| Crystal | Space group | System | Method | Result | measured |
|---|---|---|---|---|---|
| TiTaNbRu₃ | Amm2 | -1.2% (010) biaxial strain | r2SCAN meta-GGA | V/N 15.1 A^3/atom | - |
| HfZr₂O₆ | C2 | lattice parameters set to HfTi₂O₆ values | DFT (PBE) | calculated band-gap energy 4.69 eV | - |
| CuSbS₂ | Pnma | +0.5% strain applied along the [001] axis | RPBE | V/N 22.3 A^3/atom | unstrained CuSbS2 (Pnma): volume 20.69 Å³/atom (diffraction) |
| AuTlCl₄ | C2/m | - | PBE+D3(BJ) | Tl-site bond length averaged over the 6 nearest neighbours 2.647 Å | - |
| TlAg3Se2 | C2/m | -1.6% biaxial strain in the (001) plane | DFT (PBE) | V/N 24.5 A^3/atom | - |
| Cd₂Hg₃SeTe₄ | Imm2 | - | r2SCAN meta-GGA | lattice parameter along the a axis 4.606 Å; b lattice parameter 22.97 Å; unit cell dimension c 6.470 Å; density 6.871 g/cm3; average nearest-neighbour interatomic distance 2.779 Å | - |
| GeGa₂Se₂Te₂ | I-4m2 | - | DFT (PBE) | DOS within ~0.2 eV of EF 0.408 states/eV per atom | - |
| Cs₃Sb₂I₉ | P-3m1 | - | DFT (PBE) | density 4.283 g/cm3; average nearest-neighbour interatomic distance 3.267 Å; lattice parameter along the a axis 8.663 Å; unit cell dimension c 10.64 Å; d_avg (I site to first-shell neighbours) 3.049 Å | a = 8.407, c = 10.399 Å (layered polymorph, 300 K, powder XRD) |